Lattice constant a: theory against experiment

half-Heusler VNiSb
- calculated, DFT-PBEsol: 5.816 Å
- lab: 5.78 Å (half-Heusler)

LuCu4In (F-43m)
- calculated, DFT-PBEsol: 7.064 Å
- calculated, DFT-r2SCAN: 7.105 Å
- lab: 7.148 Å (powder XRD)
- lab: 7.149 Å (polycrystal, X-ray diffraction)

La3AgSiSe7 (P63)
- calculated, DFT-r2SCAN: 10.9 Å
- lab: 10.817 Å (hexagonal)
- lab: 10.576 Å (diffraction)

HoS (Fm-3m)
- calculated, DFT-PBE: 5.577 Å
- lab: 5.457 Å (cubic)

RbFeCl3 (P63/mmc)
- calculated, DFT-r2SCAN: 7.113 Å
- lab: 7.06 Å (CsNiCl3 type)

SrS2 (I4/mcm)
- calculated, DFT-r2SCAN: 6.128 Å
- calculated, DFT-PBEsol: 6.035 Å
- lab: 6.095 Å (cell quoted from ICSD entry 642)

Rb2SbBr6 (Fm-3m)
- calculated, DFT-PBEsol: 10.62 Å
- lab: 10.67 Å (K2PtCl6 type)

Mg2TiO4 (P4122)
- calculated, DFT-HSE06: 5.969 Å
- calculated, DFT-r2SCAN: 5.974 Å
- calculated, DFT (LDA): 5.92 Å
- lab: 5.977 Å (powder XRD)
- lab: 5.974 Å (tetragonal qandilite, low-temperature form synthesized at 773 K)
- lab: 5.975 Å (powder diffraction)

Zr2Si (I4/mcm)
- calculated, DFT-r2SCAN: 6.63 Å
- calculated, DFT-PBEsol: 6.555 Å
- calculated, DFT-PBE: 6.627 Å
- lab: 6.609 Å (C16)

Sc2RuIn (P4/mmm)
- calculated, DFT-r2SCAN: 3.297 Å
- lab: 3.303 Å (293 K, diffraction)

layered perovskite Na2La2Ti3O10
- calculated, DFT-r2SCAN: 3.843 Å
- calculated, DFT-PBEsol: 3.829 Å
- lab: 3.835 Å (diffraction)
- lab: 3.836 Å (powder XRD)

CsAuF6 (R-3)
- calculated, DFT-HSE06: 8.103 Å
- calculated, DFT-r2SCAN: 7.866 Å
- lab: 7.81 Å (powder XRD)